First-principles data

DFT-PBEsol run on CdTi2C2 (P4mm), pressurized to 10 GPa finished: lattice constant a = 3.892 Å, cell parameter along the c axis = 4.847 Å, mass density = 5.251 g/cm3, average nearest-neighbor distance = 2.056 Å, mean first-shell distance at the C site = 2.052 Å
DFT (LDA) run on In3Ga5Se8, sheet finished: lattice constant a = 3.797 Å, b = 13.20 Å, average nearest-neighbor distance = 2.468 Å, thickness between the outermost atoms = 5.258 Å, minimum first-shell distance around In = 2.548 Å, distance from indium to the furthest atom in its first coordination sphere = 2.701 Å
DFT-PBE run on Al13Cr4Si4 (F-43m) finished: lattice constant a = 10.90 Å; vs lab value: a = 10.9 Å
DFT-PBE run on ordered Ge0.5Si0.5O2 (P63), pressurized to 12 GPa finished: lattice constant a = 4.725 Å, cell parameter along the c axis = 8.773 Å, mass density = 3.225 g/cm3, average nearest-neighbor distance = 1.619 Å, minimum first-shell distance around O = 1.582 Å, distance from oxygen to the furthest atom in its first coordination sphere = 1.732 Å
PBE+D3(BJ) run on V2ZrSSe5 (P3m1), biaxially strained by -1.2% in the (0001) plane finished: lattice constant a = 3.432 Å, cell parameter along the c axis = 17.54 Å, mass density = 5.756 g/cm3, average nearest-neighbor distance = 2.518 Å, minimum first-shell distance around Se = 2.499 Å, distance from selenium to the furthest atom in its first coordination sphere = 2.649 Å
DFT-PBEsol run on SnSi5C6 (P3m1), +4.5% [0001] uniaxial strain finished: lattice constant a = 3.147 Å, cell parameter along the c axis = 16.28 Å, mass density = 3.940 g/cm3, average nearest-neighbor distance = 1.937 Å, minimum first-shell distance around Si = 1.895 Å, distance from silicon to the furthest atom in its first coordination sphere = 1.957 Å
DFT-r2SCAN run on AlSiGeTaO8 (I-4m2), biaxially strained by +0.5% in the (001) plane finished: lattice constant a = 6.287 Å, cell parameter along the c axis = 6.146 Å, mass density = 5.968 g/cm3, average nearest-neighbor distance = 1.730 Å, minimum first-shell distance around Ge = 1.758 Å, distance from germanium to the furthest atom in its first coordination sphere = 1.758 Å
DFT-r2SCAN run on IrRu2NbO8 (Imm2), pressurized to 5 GPa finished: lattice constant a = 6.411 Å, b = 6.527 Å, cell parameter along the c axis = 6.128 Å, mass density = 7.969 g/cm3, average nearest-neighbor distance = 1.957 Å, minimum first-shell distance around Ir = 1.965 Å
PBE+U run on Mo2FeInO8 (P1) finished: lattice constant a = 5.153 Å, b = 7.511 Å, cell parameter along the c axis = 7.566 Å
PBE+D3(BJ) run on PtSeTe (P3m1) finished: lattice constant a = 3.923 Å, cell parameter along the c axis = 4.901 Å, mass density = 10.21 g/cm3, average nearest-neighbor distance = 2.610 Å
DFT-PBEsol run on ZnGeSi2N4 (I-4), -2% uniaxial strain along [001] finished: lattice constant a = 4.726 Å, cell parameter along the c axis = 7.969 Å, mass density = 4.669 g/cm3, average nearest-neighbor distance = 1.855 Å, minimum first-shell distance around Ge = 2.258 Å, distance from germanium to the furthest atom in its first coordination sphere = 2.258 Å
DFT-PBEsol run on TiSrO3 (Amm2), pressurized to 1.5 GPa finished: lattice constant a = 3.885 Å, b = 5.496 Å, cell parameter along the c axis = 5.497 Å, mass density = 5.192 g/cm3, average nearest-neighbor distance = 2.087 Å, minimum first-shell distance around Sr = 2.722 Å; vs lab value: TiSrO3 (tausonite, cubic perovskite, Pm-3m) at ambient pressure: density 5.12 g/cm³
PBE+D3(BJ) run on ordered WS0.25Se1.75 (P3m1), +3.6% [1-100] uniaxial strain finished: lattice constant a = 3.348 Å, cell parameter along the c axis = 25.27 Å, mass density = 9.129 g/cm3, average nearest-neighbor distance = 2.516 Å, minimum first-shell distance around Se = 2.533 Å, distance from selenium to the furthest atom in its first coordination sphere = 2.569 Å
DFT-PBEsol run on NiCu2Zn (P4/mmm), +2% biaxial strain in the (001) plane finished: lattice constant a = 3.613 Å, cell parameter along the c axis = 3.555 Å, mass density = 8.987 g/cm3, average nearest-neighbor distance = 2.534 Å, minimum first-shell distance around Cu = 2.534 Å, distance from copper to the furthest atom in its first coordination sphere = 2.555 Å; vs lab value: unstrained NiCu2Zn (P4/mmm): a = 3.635, c = 3.635 Å (diffraction)
DFT-PBE run on ordered Ga0.5Al0.5N (Pmc21) finished: lattice constant a = 3.173 Å, b = 5.487 Å, cell parameter along the c axis = 5.142 Å, mass density = 4.626 g/cm3, average nearest-neighbor distance = 1.918 Å
DFT-PBEsol run on C15 Al2Sc (Fd-3m), +1.5% [111] uniaxial strain finished: lattice constant a = 7.549 Å, mass density = 3.055 g/cm3, average nearest-neighbor distance = 2.812 Å, minimum first-shell distance around Sc = 3.114 Å, distance from scandium to the furthest atom in its first coordination sphere = 3.297 Å, average Poisson strain = -0.304 %; vs lab value: unstrained Al2Sc (Cu2Mg type, Fd-3m): a = 7.58 Å; unstrained Al2Sc (Fd-3m): density 3.017 g/cm³ (X-ray density)